Computed values

Crystal & Space group & Functional & Remark & Result & measured \\
\hline
Pd$_{2}$AuSn$_{2}$ & P$\bar{3}$m1 & r2SCAN meta-GGA & - & mean atoms-in-molecules (AIM) charge on Pd -0.47 e; mean atoms-in-molecules (AIM) charge on Au -0.36 e; mean atoms-in-molecules (AIM) charge on Sn 0.65 e & - \\
Sc$_{2}$Co$_{2}$Si & C2/c & r2SCAN meta-GGA & metallic, and in good metals electrons carry most of the heat & ratio of bulk modulus to shear modulus 2.38; longitudinal wave velocity 6.12 km s⁻¹; shear wave velocity 3.18 km s⁻¹; mean sound speed 3.56 km s⁻¹; Debye temperature T$_{D}$ 428 K; minimum lattice thermal conductivity 1.1 W m-1 K-1 & - \\
Sc$_{3}$WO$_{7}$ & C222$_{1}$ & r2SCAN+U shifted to the HSE06 gap & - & refractive index for 589 nm light polarised parallel to the a-axis 2.40; refractive index along the b axis at 589 nm 2.42; refractive index n$_{c}$ at 589 nm 2.29 & - \\
LaZn11Ga & C2/m & r2SCAN meta-GGA & metallic, and in good metals electrons carry most of the heat & ratio of bulk modulus to shear modulus 1.60; longitudinal wave velocity 4.60 km s⁻¹; shear wave velocity 2.69 km s⁻¹; mean sound speed 2.98 km s⁻¹; Debye temperature T$_{D}$ 353 K; minimum lattice thermal conductivity 0.88 W m-1 K-1 & - \\
LiAgPuCl6 & P-31c & r2SCAN+U & - & mean atomic volume 25.0 A^3/atom & - \\
CaAg(SeO$_{3}$)$_{2}$ & C2/c & r2SCAN meta-GGA & - & stiffness matrix element C$_{44}$ 4.1 GPa; stiffness matrix element C$_{55}$ 13.0 GPa; stiffness matrix element C$_{66}$ 2.6 GPa; stiffness matrix element C$_{15}$ 0.7 GPa; stiffness matrix element C$_{25}$ -5.0 GPa; stiffness matrix element C$_{35}$ -5.6 GPa & - \\
NaCa$_{6}$TiSi$_{4}$O$_{16}$(O$_{2}$) & P$\bar{1}$ & r2SCAN meta-GGA & - & mean atomic volume 13.2 A^3/atom & volume 13.02 Å³/atom (diffraction) \\
(H$_{3}$O)$_{2}$SnCl$_{6}$·8H$_{2}$O & P2$_{1}$/c & r2SCAN+rVV10 & - & energy separation between the two highest valence bands 0.00 eV & - \\